{"formula": "ordered Ge0.375Si0.625C", "sg": "P3m1, trigonal", "xc": "r2SCAN+rVV10", "atomic volume [Å³ per atom]": 12}
{"formula": "MgGe2O5", "sg": "Cmcm, orthorhombic", "xc": "MACE-MPA-0 (machine-learned potential)", "atomic volume [Å³ per atom]": 11}
{"formula": "NiSeTe", "sg": "P2_13, cubic", "xc": "PBEsol", "atomic volume [Å³ per atom]": 19}
{"formula": "MgGeN2", "sg": "R-3m", "xc": "WC", "atomic volume [Å³ per atom]": 10}
{"formula": "Ni2Pd2Co3Mn", "sg": "P-4m2, tetragonal", "xc": "PBEsol", "atomic volume [Å³ per atom]": 12}
{"formula": "GaV4B", "sg": "P4/mcc, tetragonal", "xc": "r²SCAN", "atomic volume [Å³ per atom]": 12}
{"formula": "GaAsO4", "sg": "C2221", "experiment": "GaAsO4 (P3121): volume 13.63 Å³/atom (293 K, diffraction)", "xc": "MS2", "atomic volume [Å³ per atom]": 15}
{"formula": "Sn3SeSTe", "sg": "C2/c, monoclinic", "xc": "PBEsol", "atomic volume [Å³ per atom]": 27}
{"formula": "rhombohedral perovskite CrLaO3", "case": "biaxially strained by -3% in the (10-10) plane", "experiment": "unstrained CrLaO3 (R-3c): volume 11.79 Å³/atom (diffraction)", "xc": "PBEsol", "atomic volume [Å³ per atom]": 11}
{"formula": "AlTaNi2", "sg": "P4/mmm, tetragonal", "xc": "rSCAN", "atomic volume [Å³ per atom]": 13}
{"formula": "Co2Fe13", "sg": "C2/m, monoclinic", "xc": "PBEsol", "atomic volume [Å³ per atom]": 11}
{"formula": "Li5Co2S4Br", "sg": "Imm2", "xc": "PET-OMat-S (machine-learned potential)", "atomic volume [Å³ per atom]": 17}
{"formula": "SnPt2Cr", "sg": "Fm-3m, cubic", "xc": "PBEsol", "remark": "not the ground state", "atomic volume [Å³ per atom]": 16}
{"formula": "Ga3Al3AgSr", "sg": "P4mm, tetragonal", "xc": "r²SCAN", "atomic volume [Å³ per atom]": 20}
{"formula": "ordered Ta0.5Nb0.5Co2", "sg": "P6_3mc, hexagonal", "case": "FM", "xc": "PBEsol", "atomic volume [Å³ per atom]": 12}
{"formula": "MoV2O6", "sg": "P-31m, trigonal", "case": "biaxially strained by +3.6% in the (0001) plane", "xc": "r²SCAN", "atomic volume [Å³ per atom]": 10}